β-trigermanium tetranitride (space group #176), [0001] axis strained uniaxially by +0.8%
functional: DFT-r2SCAN
volume: 12 Å³ per atom

Al1 B3 N4 (space group #25)
functional: DFT-PBE
remark: doubtful: it includes the strain energy of another functional's geometry
formation energy: -1.0 eV per atom

Mg6 S2 Se3 Te1 (space group #156)
functional: PBE0+D3(BJ)
calculated band-gap energy: 3.2 eV

thallium arsenic selenide (Tl3AsSe3) (space group #160)
functional: DFT-r2SCAN
volume: 30 Å³ per atom
experiment: volume 28.50 Å³/atom (diffraction)

Nb1 Sb2 Ta1 (space group #44)
functional: DFT-PBEsol
lowest q = 0 optical phonon frequency ν_opt (minus sign if imaginary): 105.4 1/cm

Al9 Ti2 W1 (space group #123), uniaxial strain ∥ [001]: -2.4%, transverse dimensions constant
functional: DFT-PBEsol
nearest-neighbor distance averaged over all atoms: 2.727 Å
d_min(Al–first shell): 2.703 Å
longest Al bond length in the first coordination shell: 2.800 Å

cubic calcium titanium trioxide (space group #221)
functional: DFT-r2SCAN
volume: 11 Å³ per atom
experiment: CaTiO3 (Pnma): volume 11.17 Å³/atom (diffraction)

clinoenstatite (magnesium metasilicate), [100] axis strained uniaxially by +1.2%
functional: DFT-PBEsol
longest O bond length in the first coordination shell: 1.692 Å
average lateral strain: -0.383 %

Cd5 S1 Se4 (space group #160)
functional: DFT-PBE
directionally averaged hole effective mass (harmonic mean): 0.183 m0

As1 Mo2 P1 (space group #187)
functional: DFT-PBEsol
formation energy: -0.5 eV per atom

boron monophosphide (BP) (space group #194)
functional: rev-vdW-DF2
cell parameter a: 3.210 Å
c lattice constant: 7.131 Å
crystallographic density Dx: 2.180 g/cc
nearest-neighbor distance averaged over all atoms: 1.853 Å
experiment: BP (cubic, F-43m): density 2.9 g/cm³ (298 K)

In2PI (space group P-6m2), at 1 GPa
functional: rev-vdW-DF2
remark: doubtful
average electron effective mass: 1.44 m0